Computed values

According to optB88-vdW, Al₂Cu₂Hf₂IrPt [No. 115] (fixed Ti₂IrPtCu₂Al₂ cell) has a calculated electronic band gap of 0.00 eV.
According to PBEsol+SOC, Ca₃CoO [No. 221] (uud spin arrangement) has a total magnetic moment per atom of 0.07 Bohr magnetons per atom.
According to DFT (PBEsol), Ba₂BiDyO₆ [No. 225] (at 4 GPa) has a spin polarization near E_F of -97.09 % and a highest spin moment of any atom of 4.898 μB.
At the DFT (PBEsol) level, As₃Ga₄InSb₂ [No. 44] shows an E_f of -0.18 eV/atom.
At the vdW-DF2 level, Li₂MoS₄ [No. 121] shows a cell volume per atom of 25.9 Å³ per atom.
At the DFT-LDA level, NbTaTe [No. 99] (remark: doubtful: it includes the strain energy of another functional's geometry) shows an E_f of -0.25 eV/atom.
According to WC, Ba₄Ni [No. 221] has a near-Fermi-level density of states (DOS, window half-width ≈ 0.2 eV) of 0.837 states/eV per atom.
According to HSE06 hybrid DFT, CaMgS₂ [No. 59] has a calculated minimum vertical band gap of 3.002 eV.
At the r²SCAN+rVV10 level, Ni₂TaW₃ [No. 65] shows a near-Fermi-level density of states (DOS, window half-width ≈ 0.2 eV) of 0.633 states/eV per atom.
At the PBEsol+DMFT level, Co₃NiRu₃ [No. 107] shows a maximum long-time d-shell magnetic moment in the paramagnetic phase of 0.535 μB, a largest instantaneous d-electron local moment of 1.585 μB and an effective mass enhancement of 1.701.
According to DFT (PBEsol), M'-ErO₄Ta (fixed ScTaO₄ cell) has a mean nearest-neighbor separation of 1.941 angstrom and an average of the 6 shortest interatomic distances from the Er site of 2.222 angstrom.
According to HSE06 hybrid DFT, CdHgSSe [Pmm2] has a calculated electronic band gap of 0.90 eV.
According to r2SCAN meta-GGA, Rh₂Ta [No. 65] has a calculated electronic band gap of 0.00 eV.
At the rev-vdW-DF2 level, ordered Zr₀.₅Ti₀.₅S₂ [No. 12] shows an E_f of -1.57 eV/atom.
At the r2SCAN meta-GGA level, RbInS2 [R-3m] shows a lowest zone-centre optic mode frequency (negative when imaginary) of 71.21 cm^-1.
According to PET-OMat-S (machine-learned potential), C₂MgNi [No. 129] (remark: without LO-TO splitting) has a top zone-centre optical mode of 1475 cm^-1.
According to r²SCAN+D3(BJ), As₃SbSe₆ [No. 11] has a cell volume per atom of 25.5 Å³ per atom.
At the HSE06 hybrid DFT level, AsNb [No. 109] (-0.75% uniaxial strain parallel to [110]) shows a cell volume per atom of 17.2 Å³ per atom. Experimentally, unstrained AsNb (I41md) has a volume of 17.39 Å³/atom (diffraction).
According to rSCAN, scheelite-type LuO₄V has a calculated electronic band gap of 2.85 eV. In the lab, LuO4V (I41/amd) shows an optical gap of 3.76 eV (at an unstated temperature, by optical absorption, on a single crystal).
According to DFT (PBEsol), AuInNi₂ [No. 123] (+1.5% (100) biaxial strain, out-of-plane dimension fixed) has a near-Fermi-level density of states (DOS, window half-width ≈ 0.2 eV) of 0.329 states/eV per atom, a Fermi-surface average of v_F of 3.739 10⁵ m/s, an energy relative to the unstrained structure of 6.724 meV per atom and a direction-averaged in-plane stress σ_ip (positive for tension) of 5.123 GPa.
According to r2SCAN meta-GGA, Cr₃Ge₂Mo₃ [No. 155] has a density ρ of 9.084 g/cm3, a mean nearest-neighbor separation of 2.435 angstrom, a unit-cell edge length a of 6.735 angstrom, a cell length c of 8.224 angstrom and an average of the 14 shortest interatomic distances from the Mo site of 2.768 angstrom.
At the r2SCAN meta-GGA level, Pt2AgNiSi4 [Pm] shows a density ρ of 9.414 g/cm3, a mean nearest-neighbor separation of 2.387 angstrom, a unit-cell edge length a of 5.512 angstrom, a cell parameter along the b axis of 3.551 angstrom, a cell length c of 6.031 angstrom and a lattice parameter β (conventional cell) of 90.44 degrees.
According to SG4, ordered Sn₀.₀₆₂₅Ge₀.₁₂₅Si₀.₈₁₂₅ [No. 111] has a lowest zone-centre optic mode frequency (negative when imaginary) of 72.31 cm^-1.
At the MACE-MPA-0 (machine-learned potential) level, CaCoGa6 [P4/mmm] shows an elastic stiffness coefficient c44 of 31.62 GPa, a ν (Hill average) of 0.284, a speed of sound (longitudinal, polycrystalline) of 4.228 km/s, a v_t (polycrystal) of 2.322 km/s and a Debye characteristic temperature from elastic data of 292.1 K.